DFT results

When Nb2Sn2O7 [P2/c] is calculated with DFT-r2SCAN, the calculated least direct gap is 2.52 eV and the calculated band gap with spin-orbit coupling is 2.25 eV. Measurements on Nb2Sn2O7 (pyrochlore, Fd-3m) find a band gap of 2.4 eV.
We ran DFT-HSE06 on Zn3BeS4 [R3m] and found that its calculated least direct gap is 3.83 eV.
When GaIn4As5 [I-4] is calculated with DFT-HSE06, the calculated least direct gap is 0.58 eV and the calculated band gap with spin-orbit coupling is 0.46 eV. In experiments on Ga0.2In0.8As (alloy, F-43m), the band gap is 0.51 eV (film, 300 K, direct, epitaxial single crystal on (100) GaAs, n = 1e17 to 1e18 cm-3, electroreflectance). In experiments on In0.8Ga0.2As (alloy, zinc blende, F-43m), the band gap is 0.51 eV (film, 300 K, photoluminescence).
We ran DFT-HSE06 on GaCd2CuS4 [Cm] and found that its calculated least direct gap is 1.27 eV, its calculated band gap with spin-orbit coupling is 1.25 eV, its density is 4.39 g/cm³ and its energy above competing phases is 67 meV/atom.
When sodium ferrate [Fd-3m] is calculated with r2SCAN+U, the calculated least direct gap is 1.58 eV.
When Al13Gd9Ca3Si7O44N4 [C2] is calculated with DFT-HSE06, the calculated least direct gap is 4.17 eV.
When holmium pyrogermanate [Fd-3m] is calculated with DFT-HSE06 (remark: 4f levels left out), the calculated least direct gap is 5.38 eV.
When Sr2Y2C5N10 [C2/m] is calculated with DFT-HSE06, the calculated least direct gap is 3.33 eV.
When CdMg4Te5 [I-4] is calculated with DFT-r2SCAN, the calculated least direct gap is 2.67 eV.
We ran r2SCAN+U on lithium metavanadate [C2/c] and found that its calculated least direct gap is 3.47 eV. In experiments on LiVO3 (C2/c), the band gap is 3.1 eV (powder, 295 K, diffuse reflectance).
When AgThAsO [P4/nmm] is calculated with DFT-HSE06, the calculated least direct gap is 0.69 eV and the calculated band gap with spin-orbit coupling is 0.22 eV.
When W2KO4F5 [C2/c] is calculated with HSE06+D3, the calculated least direct gap is 5.54 eV, the calculated band gap with spin-orbit coupling is 4.42 eV, the density is 4.96 g/cm³ and the energy above competing phases is 36 meV/atom.
When Mg5TeSe3S [R3m] is calculated with HSE06+D3, the calculated least direct gap is 2.21 eV, the calculated band gap with spin-orbit coupling is 0.75 eV, the density is 4.34 g/cm³ and the energy above competing phases is 37 meV/atom.
When SrLaAlGeO6 [F-43m] is calculated with DFT-HSE06, the calculated least direct gap is 5.33 eV, the calculated band gap with spin-orbit coupling is 5.32 eV, the density is 6.44 g/cm³ and the energy above competing phases is 57 meV/atom.
We ran DFT-HSE06 on Rb2LiLaH6 [Fm-3m] and found that its calculated least direct gap is 3.42 eV and its calculated band gap with spin-orbit coupling is 2.76 eV.
When PtNaAsS2 [P21] is calculated with r2SCAN+rVV10, the calculated least direct gap is 2.13 eV.
We ran DFT-HSE06 on AgBa2O3 [Pbcm] and found that its calculated least direct gap is 2.08 eV.
When corundum-type vanadium sesquioxide [R-3c] is calculated with DFT-HSE06, the calculated least direct gap is 1.76 eV. In experiments on V2O3 (C2/c), the band gap is 0.6 eV (at an unstated temperature).
We ran DFT-HSE06 on Mg2Sn3O8 [P63mc] and found that its calculated least direct gap is 3.96 eV and its calculated band gap with spin-orbit coupling is 3.96 eV.
When AsO2 [C2/c] is calculated with r2SCAN+rVV10, the calculated least direct gap is 2.80 eV.
When Si2O3Cl2 [R-3] is calculated with DFT-HSE06, the calculated least direct gap is 7.33 eV.
We ran DFT-HSE06 on Cr2VBO6 [Pna21] and found that its calculated least direct gap is 3.19 eV.
We ran DFT-HSE06 on In9CsAs8Te2 [I-4m2] and found that its calculated least direct gap is 0.48 eV and its calculated band gap with spin-orbit coupling is 0.40 eV.
We ran DFT-HSE06 on Ga3Te2Se [Cm] and found that its calculated least direct gap is 1.34 eV. When Ga3Te2Se (alloy, C2/m) is measured, the band gap is 1.78 eV (nanostructure, room-temperature photoluminescence).
When ScCuS2 [P3m1] is calculated with DFT-r2SCAN, the calculated least direct gap is 1.74 eV. In experiments on it, the smallest direct gap is 2.3 eV (optical absorption).
When Hg3BeSe4 [I-42m] is calculated with DFT-HSE06, the calculated least direct gap is 0.80 eV and the calculated band gap with spin-orbit coupling is 0.68 eV.
We ran DFT-HSE06 on InNaSe2 [R-3m] and found that its calculated least direct gap is 2.12 eV and its calculated band gap with spin-orbit coupling is 1.78 eV.
We ran DFT-HSE06 on Sn2Al2GaInZn2N8 [Pc] and found that its calculated least direct gap is 2.34 eV.
When C17H23 [P-3] is calculated with DFT-HSE06, the calculated least direct gap is 3.26 eV.
We ran DFT-HSE06 on Mo6Mg3Rb2O16 [P63/mmc] and found that its calculated least direct gap is 2.78 eV.
When Zn5OS4 [I-4] is calculated with DFT-HSE06, the calculated least direct gap is 2.47 eV.
We ran DFT-HSE06 on Ga2NaKTe4 [C2/c] and found that its calculated least direct gap is 1.89 eV and its calculated band gap with spin-orbit coupling is 1.67 eV.